ilmenite-type MnGeO$_3$, uniaxial strain ∥ [0001]: -1%; rigid-ion Morse (force field); volume: 10.5 A^3/atom; vs experimental value: unstrained MnGeO3 (Pbca): volume = 12.07 Å³/atom (diffraction)
rhombohedral Sc$_2$BiAlO$_6$ [R3]; MACE-MPA-0+D3(BJ) (machine-learned potential) (remark: without LO-TO splitting); highest Γ-point phonon frequency: 643 cm^-1
rock-salt RbCl; DFT-PBE; lattice constant a: 6.699 Å; ρ: 2.671 g/cm3; ⟨d$_{NN}$⟩: 3.350 Å; vs experimental value: a = 6.55 Å, density = 2800 kg/m³ (cubic, 298 K)
orthorhombic Zn$_2$SeTe [Pmmm]; revTPSS (remark: doubtful: it includes the strain energy of another functional's geometry); ΔH$_f$: -0.24 eV atom⁻¹
orthorhombic LiGeNbO$_5$ [Pnma], uniaxial strain ∥ [100]: -1.5%; DFT-PBE; volume: 12.6 A^3/atom; vs experimental value: unstrained LiGeNbO5 (Pnma): volume = 12.18 Å³/atom (diffraction)
cubic LiF [Fm$\bar{3}$m], 7.5 GPa; rSCAN; volume: 7.2 A^3/atom; vs experimental value: LiF (Fm-3m) at ambient pressure: volume = 8.17 Å³/atom (diffraction)
tetragonal MnFeNi$_6$ [P4/mmm], uniaxial strain ∥ [001]: +1.2%; MEAM (force field); E$_{strained}$ − E$_{unstrained}$: 0.706 meV/atom; σ$_{uniaxial}$ (tensile > 0): 1.676 GPa
IrNiSi2 [Pmn21]; PET-OMat-S (machine-learned potential); modulus of rigidity (Hill average): 83.11 GPa; polycrystalline Young's modulus (Hill): 216.9 GPa
cubic CdZnIn$_4$O$_8$ [F$\bar{4}$3m]; DFT-PBEsol; volume: 13.4 A^3/atom
InS, free-standing 2D crystal; DFT-r2SCAN; IP: 6.61 eV
rock-salt ZrN [Fm$\bar{3}$m], (001) biaxial strain, ε = +1.5%; DFT-PBE (remark: without LO-TO splitting); highest Γ-point phonon frequency: 489 cm^-1
hexagonal Zn$_2$InAlO$_5$ [P6$_3$/mmc], under biaxial strain of +2% in the (0001) plane, other dimensions fixed; DFT-r2SCAN; ⟨d$_{NN}$⟩: 1.966 Å; distance from aluminum to the closest atom in its first coordination shell: 1.881 Å; longest center-to-vertex distance in the Al coordination polyhedron: 1.914 Å